Computed values

Task: estimate the GW (G₀W₀@r2SCAN) result for MgVPO2F8 (Cm).
Answer: calculated direct band gap 6.846 eV

Task: estimate the GW (G₀W₀@r2SCAN) result for BSe (R-3m) (-0.8% biaxial strain in the (0001) plane) (remark: doubtful: the cell may not be fully relaxed).
Answer: calculated direct band gap 4.318 eV

Q: What does WC give for Y2Se3 (C2/m) (+1.5% biaxial strain in the (001) plane)?
A: The calculated direct band gap is 1.592 eV.

Q: What does HSE06 hybrid DFT give for K2CdSnS4 (I-42m) (at 1.5 GPa)?
A: The calculated direct band gap is 3.309 eV.

Experimentally, unstrained In2O3 (cubic, Ia-3) has a band gap of 2.8 eV (direct).
Q: What does SCAN+rVV10 give for monoclinic In2O3 (indium(III) oxide) (C2/m) ([100] axis strained uniaxially by -3%)?
A: The calculated direct band gap is 1.261 eV.

Q: What does r2SCANh give for RbTaF6 (Fm-3m) (+3% uniaxial strain along [111])?
A: The calculated direct band gap is 8.286 eV.

Q: What does r2SCAN meta-GGA give for orthorhombic Sr6SiGeO2 (Imm2)?
A: The calculated direct band gap is 0.424 eV.

Q: What does r2SCAN meta-GGA give for rhombohedral Pb4HgSTe4 (R-3m)?
A: The calculated direct band gap is 0.792 eV.

Q: What does HSE06 hybrid DFT give for tetragonal Al3AsSb2 (I-4m2) ((001) biaxial strain, ε = -2.4%)?
A: The calculated direct band gap is 1.613 eV.

Task: estimate the HSE06 hybrid DFT result for trigonal BaSr2O3 (P-3m1).
Answer: calculated direct band gap 4.153 eV

Task: estimate the HSE06 hybrid DFT result for trigonal B3As2Sb (P3m1).
Answer: calculated direct band gap 2.336 eV

Measurements on MgZnO2 (alloy, P63mc) find a band gap of 4.5 eV (film).
Q: What does B3LYP give for tetragonal MgZnO2 (P4/mmm) ([110] axis strained uniaxially by -3%)?
A: The calculated direct band gap is 5.126 eV.

Task: estimate the DSH result for monoclinic Cs2TiF4Cl2 (C2/m).
Answer: calculated direct band gap 8.161 eV

Q: What does DD-RSH-CAM give for WTeO6 (R-3)?
A: The calculated direct band gap is 4.739 eV.

Q: What does GW (G₀W₀@r2SCAN) give for tetragonal InGaAl2N4 (I-42m) ((001) biaxial strain, ε = +2.4%)?
A: The calculated direct band gap is 3.225 eV.

Task: estimate the DFT (PBEsol) result for MgHfN2 (Pnma).
Answer: calculated direct band gap 1.562 eV